Computed values

monoclinic IrGe (C2/m, No. 12) | r²SCAN | V/N 16 Å³ per atom [expt.: IrGe (Pnma): volume = 15.37 Å³/atom (diffraction)]